Calculated properties

willemite-II N₄Si₃ (#220) was studied in PW91 (remark: doubtful), where its directionally averaged hole effective mass (harmonic mean) equals 1.351 m0. AlBN₂ (#156) ((0001)-plane biaxial strain: +2%, cell clamped out of plane) was studied in LDA, where its directionally averaged hole effective mass (harmonic mean) equals 0.814 m0. Na2TaNbO6 (Pmm2) (at 3 GPa) was studied in LAK (remark: doubtful), where its directionally averaged hole effective mass (harmonic mean) equals 1.645 m0. Al₃BIn₂N₆ (#8) was studied in PBE (remark: doubtful), where its directionally averaged hole effective mass (harmonic mean) equals 1.032 m0. CdNa₂S₄Sn (#121) was studied in PBEsol, where its directionally averaged hole effective mass (harmonic mean) equals 0.804 m0. Be₆CaCdS₈ (#111) was studied in rSCAN, where its directionally averaged hole effective mass (harmonic mean) equals 0.963 m0. Al2Te3 (R3) (+3% shear strain between [1-100] and [0001]) was studied in LDA, where its directionally averaged hole effective mass (harmonic mean) equals 0.426 m0, its energy relative to the unstrained structure equals 1.145 meV atom⁻¹ and its shear stress σ_s equals 0.402 GPa. Within r2SCAN, 4H-SZn ((0001)-plane biaxial strain: +3%, cell clamped out of plane) is found to have a directionally averaged hole effective mass (harmonic mean) of 0.441 m0 and a ⟨σ_∥⟩ (tension positive) of 5.045 GPa. In experiments on unstrained SZn (phase not stated), the hole mass is 0.57 m_e (average weighted mass). H₂NaO₂Rb (#6) was studied in PBEsol (remark: doubtful), where its directionally averaged hole effective mass (harmonic mean) equals 1.665 m0. AlN₄Sc₂Y (#69) was studied in PBEsol (remark: doubtful: the gap is so narrow that the bands may be inverted), where its directionally averaged hole effective mass (harmonic mean) equals 0.301 m0. CdMgS₄Zn₂ (#156) (uniaxial [112̄0] strain of -0.75%) was studied in PBE, where its directionally averaged hole effective mass (harmonic mean) equals 0.533 m0, its energy relative to the unstrained structure equals 0.327 meV atom⁻¹ and its uniaxial stress σ (positive in tension) equals -0.512 GPa. Within PBE, alpha-Br₃CsPb (at 2 GPa) is found to have a directionally averaged hole effective mass (harmonic mean) of 0.131 m0, a modulus of rigidity (Hill average) of 9.72 GPa, a VRH Young's modulus of 26.09 GPa, an elastic modulus C11 of 62.61 GPa and an elastic modulus C12 of 9.87 GPa. In the lab, Br3CsPb (Pnma) at ambient pressure shows a hole mass of 0.24 m_e (single crystal, angle-resolved photoelectron spectroscopy) and a Young's modulus of 15.8 GPa.